Calculations on PdAsSe (space group Immm) with PBE+D3(BJ) yield a longest Pd bond length in the first coordination shell of 2.868 angstrom.
Calculations on thallium nickelate (TlNiO3) (space group No. 161) with DFT (LDA) yield a net magnetization of 0.00 μ_B/atom.
With DFT-PBE, we obtain for ordered VW0.5Mo0.5S4 (space group No. 156) a net magnetization of 0.13 μ_B/atom.
Calculations on Ga5Sb4As (space group R3m) with DFT-r2SCAN yield a theoretical band gap of 0.00 eV. As measured, GaAs0.2Sb0.8 (alloy, F-43m) has a band gap of 0.68 eV (polycrystal, 300 K, optical).
With DFT-PBEsol, we obtain for KO3Br (space group R3m) (+4.5% shear strain between [0001] and [11-20]) a lowest ω_opt(Γ) (< 0 if imaginary) of 95.32 cm-1, an ε_∞ (isotropic average) of 3.060 and a directionally averaged long-wavelength refractive index of 1.749. In experiments on unstrained KO3Br (trigonal, R3m), the refractive index is 1.599 (at 589 nm, along c).
Calculations on FePI (space group Pmn21) with DFT-PBE yield an average electron effective mass of 1.60 m_e.
Calculations on SnO2 (space group P6222) with DFT-PBEsol yield a volume per atom of 23.1 Å3/atom. Experimentally, SnO2 (P42/mnm) has a volume of 11.92 Å³/atom (diffraction).
With DFT-PBEsol, we obtain for TaW2MoP4 (space group No. 38) a ΔH_f of -0.69 eV atom⁻¹.